Simulation summary

| compound | space group | theory | volume [Å³ per atom] | experimental value |
|---|---|---|---|---|
| Rb6SbTe5O11F7 | P-1 | r2SCAN+rVV10 | 19.2 | - |
| NaLi2As | Fm-3m | r2SCAN+rVV10 | 16.1 | - |
| ZnGeN2 | I-42d | HSE06 | 11.3 | ZnGeN2 (Pna21): volume = 11.40 Å³/atom (diffraction) |
| Ni4Al7Se2 | R-3m | r²SCAN | 16.5 | - |
| ZnBeAlPN4 | Pna21 | r²SCAN | 9.4 | - |
| LuNb4Se8 | P63/mmc | r2SCAN+rVV10 | 22.3 | - |
| TiNb12Se25 | R3m | r2SCAN+rVV10 | 22.0 | - |
| NaMoSe2 | P-1 | HSE06+D3 | 18.5 | - |
| Cs2Gd5Au2As5 | I4/mmm | r²SCAN | 29.2 | - |
| Pb2OIF | Cmme | vdW-DF3-opt2 | 23.7 | - |
| WZ AlAs | - | r2SCAN+rVV10 | 22.7 | AlAs (F-43m): volume = 22.67 Å³/atom (diffraction) |
| NiSn2 | Fm-3m | r²SCAN | 20.1 | - |
| Lu4Hf3O12 | P-1 | r²SCAN | 12.6 | - |
| RbLi11TaSb3S16 | P-1 | PBEsol | 23.0 | - |
| ScSi | Pnma | r²SCAN | 18.1 | - |
| Th2NiPtSn2 | P-4m2 | r2SCAN+rVV10 | 24.6 | - |
| Ce5Sn4 | P6_3/mcm | r²SCAN | 30.0 | Ce5Sn4 (Pnma): volume = 31.38 Å³/atom (diffraction) |
| SrZnAsH | P4/nmm | r²SCAN | 18.9 | - |
| Zr2NiAlSi3Te2 | C222_1 | r²SCAN | 19.3 | - |
| Cu3Be4Al5O16 | P-1 | r2SCAN+U | 8.4 | - |
| YbAl26B54 | P6/mmm | PBEsol | 8.6 | - |
| Cd4ZnTe5 | R3m | r2SCAN+rVV10 | 33.3 | - |
| Ca2Nb3Ge4 | Pnma | r²SCAN | 19.2 | - |
| Be3CrO6 | P-421m | r2SCAN+rVV10 | 9.0 | - |